Calculated properties

Compound; Symmetry; Case; Functional; Remark; Result; measured
USn; R-3m; -; hybrid DFT (HSE06); doubtful: it relaxed to a cell whose proportions differ from the given one's by over 8%; volume 25.8 Å³ per atom; -
Mg3Y4Sn; R-3m; -2.4% uniaxial strain along [11-20]; hybrid DFT (HSE06); -; density of states within about 0.2 eV of the Fermi level 0.527 states/eV per atom; -
Sc2ZrNiCu2Ga3; Imm2; -; hybrid DFT (HSE06); -; density of states within about 0.4 eV of the Fermi level 0.341 states/eV per atom; -
PdPt3Si4; P-1; -1.5% uniaxial strain along [100]; AM05; -; density of states within about 0.4 eV of the Fermi level 0.252 states/eV per atom; -
Li2EuGeS4; I-42m; -; hybrid DFT (HSE06); -; largest spin moment on one atom 6.713 μB; -
NiPSiO; Pmc21; -; vdW-DF2; -; density of states within about 0.2 eV of the Fermi level 0.302 states/eV per atom; -
C20H8Br2Mn2O8S2; P-1; -; r2SCAN+rVV10; -; formation energy -0.38 eV per atom; -
SnTiSe4; P-42c; at 3 GPa; DFT (r2SCAN); -; "lattice constant a 5.521 Å; lattice constant c 10.55 Å; density 4.980 g/cm³; mean distance to the nearest neighbour 2.410 Å; shortest distance from Se to its first shell of neighbours 2.387 Å; longest distance from Se to its first shell of neighbours 2.528 Å"; -
Sn2Si5C6Ge; R3m; at 7.5 GPa; SG4; -; density of states within about 0.4 eV of the Fermi level 0.099 states/eV per atom; -
ordered Ge1.5Sn0.5C3; R3m; -; rev-vdW-DF2; -; formation energy 0.79 eV per atom; -
Ga2AlB2P5; R3m; +2% uniaxial strain along [0001], other dimensions held; hybrid DFT (HSE06); -; calculated smallest direct gap 1.716 eV; -
GePb8C3; P3m1; +1% biaxial strain in the (0001) plane; rev-vdW-DF2; -; volume 26.9 Å³ per atom; -
V5CrRu4; P4/mmm; -; DFT (r2SCAN); -; "lattice constant a 2.957 Å; lattice constant c 14.95 Å; density 9.033 g/cm³; mean distance to the nearest neighbour 2.548 Å"; -
Ca4NiS6; R-3c; -; hybrid DFT (HSE06); -; calculated band gap 1.01 eV; -
TaPd2; Immm; -; DFT (PBEsol); -; "transverse speed of sound in a polycrystal 2.466 km/s; elastic Debye temperature 332.0 K"; -
CoAgNi6; P2/m; -; DFT (r2SCAN); -; mean distance from the Ni site to its 12 nearest neighbours 2.519 Å; -
MgAlB4; P6/mmm; -; DFT-LDA; -; calculated band gap 0.00 eV; MgAlB4 (phase not stated): band gap = 0 eV (a metal, no gap)
In2Al3P4Sb; Imm2; -; MS2; doubtful: it includes the strain energy of another functional's geometry; formation energy -0.43 eV per atom; -
BiSbSi2O7; C2; -; DFT (r2SCAN); -; formation energy -2.25 eV per atom; -
Ba2MnP2O8; C2/m; +1.6% biaxial strain in the (001) plane, other dimensions held; DFT (PBEsol); -; electron effective mass 1.87 electron masses; -
C14H8S6; P21/c; at 3 GPa; PET-OMat-S+D3(BJ) (machine-learned potential); -; volume 11.1 Å³ per atom; C14H8S6 (P21/c) at ambient pressure: volume = 13.42 Å³/atom (298 K, diffraction)
Ba2AuO2Br; R-3m; -; SevenNet-0 (machine-learned potential); -; "elastic constant C44 5.69 GPa; Poisson's ratio (Hill average) 0.384; longitudinal speed of sound in a polycrystal 3.208 km/s; transverse speed of sound in a polycrystal 1.394 km/s; elastic Debye temperature 154.1 K"; -
indium vanadate; I41/a; -; DFT (r2SCAN); -; calculated smallest direct gap 2.108 eV; -
chalcopyrite zinc silicon phosphide; -; -1.6% biaxial strain in the (110) plane; DFT (r2SCAN); -; "hole mass (harmonic mean over directions) 0.289 m_e; energy relative to the unstrained cell 6.314 meV/atom; mean in-plane stress, positive in tension -3.394 GPa"; unstrained ZnSiP2 (I-42d): hole mass = 0.4 m_e
Ni8Li3ZnGe4; I4/mmm; -; DFT (PBEsol); -; formation energy -0.22 eV per atom; -
Gd2S2Te; P-3m1; -; DFT (r2SCAN); without LO-TO splitting; highest zone-center phonon 273 cm⁻¹; -
ZrHfSe2Te2; P2/m; -1.5% uniaxial strain along [100]; rVV10; -; volume 28.6 Å³ per atom; -
ZrCo3Al2; P4/mmm; -; DFT (r2SCAN); -; formation energy -0.37 eV per atom; -
strontium peroxide; I4/mmm; -; MVS; doubtful; hole mass (harmonic mean over directions) 2.416 m_e; -
scandium oxide; R-3c; -; DFT-LDA; doubtful: it includes the strain energy of another functional's geometry; energy relative to the Pbca structure -12.94 meV/atom; -
RbLi2CrO4; I-42m; spins ferromagnetic; vdW-DF-cx; -; magnetic moment 0.12 μB per atom; -
Co2B3; P63/mmc; -; DFT (r2SCAN); -; volume 7.9 Å³ per atom; -